At the PBEsol level, CoNiInSb (Pmn21) shows a density of states within about 0.2 eV of the Fermi level of 0.662 states/eV per atom.
According to r2SCAN, Ag2 Cu1 Sn2 (No. 107) has a density of 8.632 g/cm³, a mean distance to the nearest neighbour of 2.811 Å, a lattice constant a of 3.125 Å, a lattice constant c of 20.35 Å and a mean distance from the Sn site to its first shell of neighbours of 3.284 Å.
At the PBEsol level, Pd2CuIn (P4/mmm) (remark: doubtful) shows a mean Fermi velocity of 6.204 10⁵ m/s.
At the rev-vdW-DF2 level, ordered Sn₀.₅Ge₀.₅S₀.₅Se₁.₅ (No. 156) ((0001)-plane biaxial strain: +0.8%) shows a volume of 24 Å³ per atom.
According to HSE06, Ag1 Lu1 O2 (No. 194) has a bulk modulus of 119 GPa.
At the HSE06 level, Ca2 N2 Ni1 (No. 139) shows a volume of 15 Å³ per atom. In the lab, Ca2 N2 Ni1 (I4/mmm) shows a volume of 15.56 Å³/atom (297 K, diffraction).
According to MACE-MPA-0 (machine-learned potential), Ag2 Bi1 Cs4 P1 (No. 38) has a formation energy of -0.3 eV per atom.
According to PBEsol, Ag2 Ge1 S3 (No. 9) (remark: doubtful: the gap is so narrow that the bands may be inverted) has a mean electron effective mass of 0.08 electron masses.
According to r2SCAN+rVV10, Br6 Ca1 Ni1 (No. 148) (remark: doubtful) has a hole mass (harmonic mean over directions) of 2.214 m_e.
At the r2SCAN level, Ca2 O6 Sn1 Ta1 (No. 146) shows a formation energy of -2.8 eV per atom.
According to HSE06+D3, Mo3 Se4 Te2 (No. 156) (at 1 GPa) has a volume of 22 Å³ per atom.
According to HSEsol, ordered Mg₀.₆Hg₀.₄Te (No. 119) has a calculated smallest direct gap of 1.314 eV and a hole mass (harmonic mean over directions) of 0.316 m_e.